DFT results

ordered Mg0.5Cd0.5 (space group P4/mmm), at the lattice parameters of PdCd by PBEsol => ab-plane electron-phonon resistivity at 300 K 3.244 μΩ·cm, 300 K lattice-scattering resistivity along c 3.035 μΩ·cm, λ 0.208, mean free path le of conduction electrons at 300 K 28.68 nm
Rb6OTe2 (space group Fm-3m) by N12 (remark: without LO-TO splitting) => highest Γ-point phonon frequency 284 cm^-1
NbAsS (space group Immm), [001] axis strained uniaxially by -3% by SevenNet-0 (machine-learned potential) => lowest ω_opt(Γ) (< 0 if imaginary) 73.29 cm^-1
ZrGeO4 (zirconium orthogermanate) (space group I4_1/amd) by rigid-ion Morse (force field) (remark: without LO-TO splitting) => highest Γ-point phonon frequency 1042 cm^-1 [experiment: ZrGeO4 (I41/a): highest zone-centre phonon = 802 cm⁻¹ (powder, Raman spectroscopy)]
La2YMoO6 (space group P1) by r²SCAN (remark: not the ground state; doubtful) => electron band mass 2.29 m0
B2NP (space group P-4m2), 6 GPa by r²SCAN => atomic volume 8 Å3/atom
K3AuS2 (space group R-3c) by r²SCAN => electron band mass 0.54 m0
NaCl-type stannous selenide, uniaxial [110] strain of +2.4%, laterally clamped by PBEsol => lowest ω_opt(Γ) (< 0 if imaginary) -33.62 cm^-1